With PBEsol, we obtain for W2Pt4Ni3 [C2/m] an E_f of -0.3 eV per atom.
With SG4, we obtain for the La-Ag-Ga-Al compound LaAgGa2Al [I-4m2] an E_f of -0.6 eV per atom.
Calculations on La2PtSe (lanthanum platinum selenide) [P63/mmc] with vdW-DF2 (remark: doubtful: it includes the strain energy of another functional's geometry) yield an E_f of -1.6 eV per atom.
With r2SCAN+SOC, we obtain for the Ca-Bi compound Ca2Bi3 [C2/m] (remark: doubtful: it includes the strain energy of another functional's geometry) an E_f of -0.7 eV per atom.
Calculations on the Zr-Ga-Al compound Zr6Ga2Al [P-62m] with HSE06 (remark: doubtful: it includes the strain energy of another functional's geometry) yield an E_f of -0.4 eV per atom.
With PBEsol, we obtain for Au4Ag3 [Immm] an E_f of -0.1 eV per atom.
With LAK, we obtain for ordered Hf0.625Zr0.375N [P2/m] (remark: doubtful: it includes the strain energy of another functional's geometry) an E_f of -1.8 eV per atom.
With r2SCAN+D3(BJ), we obtain for a two-dimensional crystal of MgTe (magnesium telluride) [R-3m] (1 layer) an E_f of -0.9 eV per atom.
Calculations on ScRu4Sn6 [I-42m] with TM (remark: doubtful: it includes the strain energy of another functional's geometry) yield an E_f of -0.3 eV per atom.
With r²SCAN, we obtain for CaRu2CP [Cmcm] an E_f of -0.6 eV per atom.
With PBEsol, we obtain for Nb8CN4 [P4/mmm] an E_f of -0.9 eV per atom.
Calculations on TaPd9Sb2 [P4/mmm] with MS-B86bl (remark: doubtful: it includes the strain energy of another functional's geometry) yield an E_f of -0.4 eV per atom.
Calculations on the Fe-Ir-In compound FeIr5In4 [P4/mmm] with HSE06 (remark: doubtful: it includes the strain energy of another functional's geometry) yield an E_f of -0.2 eV per atom.
With r²SCAN, we obtain for the Ba-Pt-Ni-Al compound BaPtNiAl5 [Imm2] an E_f of -0.7 eV per atom.
With PBEsol, we obtain for InGaAlN2P [C2] (remark: doubtful: it relaxed to a cell whose proportions differ from the given one's by over 8%) an E_f of -0.4 eV per atom.
With HSE06, we obtain for the Mo-Ru-Al compound MoRuAl [I4mm] (remark: doubtful: it includes the strain energy of another functional's geometry) an E_f of -0.4 eV per atom.
With PBEsol, we obtain for the Fe-Co-Pt-Ni compound Fe3Co2PtNi6 [Pm] an E_f of 0.0 eV per atom.
With TM, we obtain for the Ta-Rh-Cu compound TaRhCu4 [F-43m] an E_f of -0.1 eV per atom.
Experiment gives Pt3Sn (Pm-3m) a formation enthalpy of -200.8 kJ/mol (298 K, direct calorimetry). Calculations on L12 Pt3Sn [Pm-3m] with HSE06 (remark: doubtful: it includes the strain energy of another functional's geometry) yield an E_f of -0.5 eV per atom.
With PBEsol, we obtain for ScNbO4 [Cmcm] an E_f of -3.1 eV per atom.
With HSE06, we obtain for Ba2ZnNAs [P21/m] an E_f of -0.8 eV per atom.
Calculations on the La-Co-Ga compound La3Co2Ga3 [C2/m] with rMS-RPBEl (remark: doubtful: it includes the strain energy of another functional's geometry) yield an E_f of -0.5 eV per atom.
With vdW-DF, we obtain for AgAuSn8 [C222] an E_f of 0.1 eV per atom.
With r²SCAN, we obtain for the Mg-Ni-In compound Mg2Ni3In [P63/mmc] an E_f of -0.2 eV per atom.
With r2SCAN+D3(BJ)+SOC, we obtain for CdZn4S2Te3 [R3m] (remark: doubtful: it includes the strain energy of another functional's geometry) an E_f of -0.6 eV per atom.
Calculations on Rb4IBr3F4 [Amm2] with r²SCAN yield an E_f of -2.0 eV per atom.
With LAK, we obtain for Be6Mn8Si6O24SeS [P23] (remark: not the ground state; doubtful: it includes the strain energy of another functional's geometry) an E_f of -2.7 eV per atom.
Calculations on the Sr-La-Ir-Ga compound SrLaIr2Ga2 [P-3m1] with r²SCAN yield an E_f of -0.7 eV per atom.
Calculations on Ta2WC3 (tantalum tungsten carbide) [I4/mmm] with LDA (remark: doubtful: it includes the strain energy of another functional's geometry) yield an E_f of -0.4 eV per atom.
Calculations on Ba2V3O9 (barium vanadium oxide) [P21] with OFR2 (remark: doubtful: it includes the strain energy of another functional's geometry) yield an E_f of -2.8 eV per atom.
With LDA, we obtain for Ti2NbSi2 (titanium niobium silicide) [P4/mbm] (remark: doubtful: it includes the strain energy of another functional's geometry) an E_f of -0.8 eV per atom.
Calculations on the Ba-Ag compound Ba5Ag [P4/mmm] with r²SCAN yield an E_f of -0.1 eV per atom.